Calculated properties

Hf₂Co₂Au (space group P4/mbm, tetragonal) by PBEsol+SOC => density of states within about 0.2 eV of the Fermi energy 0.913 states/eV per atom
Ta₇Mo (space group R3̄m, rhombohedral), +3.6% [11̄00] uniaxial strain by SCAN+rVV10 => density of states within about 0.2 eV of the Fermi energy 1.183 states/eV per atom
Zr₄CuIn₃ (space group P4/mmm, tetragonal), lattice parameters set to Zr₄AuIn₃ values by DFT (r2SCAN) => density of states within about 0.2 eV of the Fermi energy 0.576 states/eV per atom, G_VRH 46.09 GPa, Hill Young's modulus E_H 118.4 GPa, elastic constant C11 151.9 GPa, elastic constant C12 55.99 GPa, elastic constant C13 67.67 GPa
Y₂AuPd₃ (space group P4mm, tetragonal) by HSE12 (remark: doubtful) => density of states within about 0.2 eV of the Fermi energy 0.281 states/eV per atom
NiIr₂Se₄ (space group C2/m, monoclinic) by DFT (r2SCAN) => density of states within about 0.2 eV of the Fermi energy 0.718 states/eV per atom
Zr2W3Ni (space group C2), at 8 GPa by HSEsol => density of states within about 0.2 eV of the Fermi energy 0.593 states/eV per atom
IrCu₅ (space group R32, rhombohedral), -2.25% (101̄0) biaxial strain, out-of-plane dimension fixed by HSE12s => density of states within about 0.2 eV of the Fermi energy 0.271 states/eV per atom, energy relative to the unstrained structure 14.32 meV atom⁻¹, mean in-plane stress σ_∥ (positive = tensile) -8.674 GPa
Cu₂HgPbSe₂Te₂ (space group C2, monoclinic), lattice parameters set to Cu₂HgGeSe₂Te₂ values by DFT (PBEsol) => density of states within about 0.2 eV of the Fermi energy 0.182 states/eV per atom
tungsten disulphide (WS₂) (space group R3̄m, rhombohedral) by r2SCAN-L => density of states within about 0.2 eV of the Fermi energy 0.410 states/eV per atom, average electron speed at the Fermi level 4.421 10⁵ m/s
AlB2-type chromium diboride by DFT-LDA => density of states within about 0.2 eV of the Fermi energy 0.878 states/eV per atom, average electron speed at the Fermi level 2.825 10⁵ m/s, DOS spin polarization near E_F 32.55 %, maximum spin magnetic moment on a single atom 0.276 Bohr magnetons; vs experiment: ordered moment 0.5 μB (for Cr, in a cycloidal order, by neutron scattering, on a very thin sample)
Zr6InSi (space group P-6m2) by hybrid DFT (HSE06) => density of states within about 0.2 eV of the Fermi energy 0.435 states/eV per atom
Al2GaP3 (space group Immm) by DFT (PBEsol) => density of states within about 0.2 eV of the Fermi energy 0.430 states/eV per atom